DFT results

| formula | space group | case | experiment | functional | remark | result |
|---|---|---|---|---|---|---|
| TaMoS3Te | P3m1 | - | - | r²SCAN+D3(BJ) | - | min. optical phonon freq. at Γ (imag. as negative) 25.62 cm⁻¹ |
| CaMgVI6 | P312 | - | - | rVV10 | doubtful | conduction-band effective mass 2.32 m0 |
| Zn4S2SeTe | P4mm | - | - | HSE06 | doubtful: it includes the strain energy of another functional's geometry | enthalpy of formation -0.53 eV atom⁻¹ |
| Al₅P₃As₂ | R3m | - | - | r2SCAN | - | theoretical Eg 1.71 eV |
| NiAs-type SnCu | P6₃/mmc | (0001) biaxial strain, ε = -1% | unstrained SnCu (P63/mmc): volume 19.33 Å³/atom (diffraction) | PBEsol | - | volume per atom 18.1 Å³ per atom |
| ZrV₂C₂ | R-3m | using the TaV₂C₂ cell parameters | - | HSE06 | - | min. optical phonon freq. at Γ (imag. as negative) 144.5 cm⁻¹ |
| RbCaIrH₆ | F-43m | - | - | WC | doubtful | mh* (harmonic average over directions) 8.339 m0 |
| YInBr₆ | C2 | - | - | LDA (VWN) | doubtful: it includes the strain energy of another functional's geometry | E_mix (ref. InBr₃ and YBr₃, both C2/m) 14.65 meV atom⁻¹ |
| CdZnSSe | Cm | - | Cd0.5Zn0.5S0.5Se0.5 (wurtzite, P63mc): band gap 2.43 eV (film, 300 K, optical transmission) | r²SCAN+D3(BJ)-ATM | - | theoretical direct band gap 1.471 eV |
| CaZr₂Ir₂ | I4/mmm | +3% (001) biaxial strain, out-of-plane dimension fixed | - | PBEsol | - | min. optical phonon freq. at Γ (imag. as negative) 93.27 cm⁻¹ |
| IrRh₃ | P-6m2 | - | - | PET-OMat-S (machine-learned potential) | - | volume per atom 14.2 Å³ per atom |
| Hf2Mn3Ir | R-3m | -3% biaxial strain in the (11-20) plane | - | PBEsol | not the ground state; doubtful | theoretical Eg 0.00 eV |
| Rh₂CuV | Fm-3m | - | - | r²SCAN-L | - | average Fermi velocity 2.587 10⁵ m/s |
| ZrHfNbN₃ | P3m1 | (0001) biaxial strain, ε = -2.25% | - | rev-vdW-DF2 | doubtful | strain energy Es 16.90 meV atom⁻¹ |
| TaRuCo | P6₃/mmc | [0001] axis strained uniaxially by +1.5% | - | r2SCAN | - | volume per atom 13.7 Å³ per atom |
| ReAlPb | I4mm | - | - | r2SCAN | - | volume per atom 17.6 Å³ per atom |
| CsLiTeCl₆ | P312 | - | - | r2SCAN | - | lattice parameter along the a axis 6.654 angstrom; unit-cell parameter c 7.885 angstrom; mass density 2.637 g/cc; mean nearest-neighbour distance 2.665 angstrom; mean nearest-neighbour (NN) distance of chlorine for a coordination number of 2 2.571 angstrom |
| L10 AuCu | P4/mmm | - | volume 14.39 Å³/atom (diffraction) | HSEsol | - | volume per atom 14.3 Å³ per atom |
| Ir₂PtNi | I-4m2 | - | - | HSE06 | - | electronic density of states near the Fermi level (within about 0.2 eV) 0.830 states/eV per atom; average Fermi velocity 4.588 10⁵ m/s |
| Mg3Hg5S6Se2 | P3m1 | - | - | HISS | - | theoretical Eg 0.92 eV |
| LaZnAl | Imm2 | (001) biaxial strain, ε = -1% | - | r2SCAN | - | lattice parameter along the a axis 4.627 angstrom; cell parameter along the b axis 7.689 angstrom; unit-cell parameter c 7.673 angstrom; mass density 5.627 g/cc; mean nearest-neighbour distance 2.828 angstrom; distance from zinc to the closest atom in its first coordination shell 2.663 angstrom |
| Fe₃Al₂Pb | P-6m2 | - | - | PBEsol+SOC | - | electronic density of states near the Fermi level (within about 0.2 eV) 0.453 states/eV per atom; largest on-site spin moment 1.924 μB; maximum magnitude of the site-projected orbital moment 0.070 μB |
| fcc Ca | Fm-3m | [111] axis strained uniaxially by +1.5% | - | PBEsol | - | electronic density of states near the Fermi level (within about 0.2 eV) 1.241 states/eV per atom; average Fermi velocity 3.607 10⁵ m/s; Drude plasma energy ħω_p averaged over directions 4.124 eV; intraband plasma energy for polarisation parallel to the basal plane 4.142 eV; c-axis unscreened plasma energy 4.088 eV; orientation-averaged ρλ product 11.89 10⁻¹⁶ Ω m² |
| PdNiSn₄ | P4/mmm | external pressure of 2 GPa | - | LDA | - | volume per atom 20.3 Å³ per atom |
| GaAl₂B₂N₅ | Cm | - | - | HSE06 | - | distance from boron to the closest atom in its first coordination shell 1.563 angstrom; longest B bond length in the first coordination shell 1.694 angstrom |
| AlB₄N₅ | I-4 | - | - | PBEsol | - | min. optical phonon freq. at Γ (imag. as negative) 450.9 cm⁻¹; mean electronic dielectric constant ε∞ 4.737; average lattice thermal conductivity at room temperature 180.8 W/m-K; phonon thermal conductivity κph in the plane normal to c at room temperature 180.7 W/m-K; c-axis κ_lat at room temperature 181.2 W/m-K; average lattice thermal conductivity of the isotopically pure crystal at room temperature 195.2 W/m-K |
| Ba₃Pd₃Zn₃Ga₂Si | Cm | - | - | HSE06 | - | enthalpy of formation -0.57 eV atom⁻¹ |
| SnHfTa₂S₈ | P2/m | - | - | rVV10 | - | bulk modulus 40 GPa |
| BaSnO₃ | R-3 | - | BaSnO3 (cubic perovskite, Pm-3m): electronic permittivity 3.39 (single crystal), refractive index 2.2 (single crystal, at 400 nm) | r2SCAN | - | mean electronic dielectric constant ε∞ 3.753; static refractive index n(0) averaged over directions 1.937; ne − no -0.065 |
| sphalerite ZnSe | - | [001] axis strained uniaxially by +1.5% | unstrained ZnSe (zinc blende, F-43m): highest zone-centre phonon 205 cm⁻¹ (powder, 300 K, Raman scattering) | SOGGA | without LO-TO splitting | highest optical phonon frequency at Γ 213 cm⁻¹ |
| Nb₂WMo | Cmm2 | - | - | PBEsol | - | intrinsic resistivity at 300 K 6.6 μΩ-cm |
| Ti₃Zn₂In | P4/mmm | - | - | HSEsol | - | theoretical Eg 0.00 eV |